| formula | space group | theory | remark | total magnetic moment per atom [μB/atom] | expt. |
|---|---|---|---|---|---|
| AsCd2Ge2P3 | C2 | r²SCAN+rVV10 | - | 0.00 | - |
| BiMg2O6V | Cmcm | r²SCANh | - | 0.00 | - |
| Bi2Ca3Ge3O12 | P21/m | hybrid DFT (HSE06) | - | 0.00 | - |
| barium stannate | R-3 | hybrid DFT (HSE06) | - | 0.00 | - |
| Sr7Sn3O2 | Cmmm | DFT (r2SCAN) | - | 0.00 | - |
| Na2CdCl4 | Pbam | DFT (r2SCAN) | - | 0.00 | - |
| Ba8Bi4O17 | Cm | hybrid DFT (HSE06) | - | 0.00 | - |
| Mn3Zn5 | Cmmm | DFT (r2SCAN) | the magnetic order is undecided | 0.46 | - |
| CuFe | P4/mmm | DFT (r2SCAN) | - | 1.45 | CuFe (alloy, Fm-3m): saturation moment per atom = 1.162 μB (0 K, saturation magnetization) |
| As4HfTa4 | I4/m | DFT (r2SCAN) | - | 0.00 | - |
| AuSb3Zr2 | P-4m2 | DFT (r2SCAN) | - | 0.00 | - |
| double perovskite strontium aluminum niobate | - | r²SCAN+rVV10 | - | 0.00 | - |